compound & symmetry & system & theory & computed largest gap near EF [eV] & computed gap between the highest occupied and lowest unoccupied levels [eV] & expt. \\
\hline
HZn2BO4 & P21 & neutral O vacancy (site 4 of 4), 32-atom cell & HSE06 & 4.420 & 4.420 & undoped HZn2BO4 (P21): band gap 5.33 eV (powder, 295 K, diffuse reflectance) \\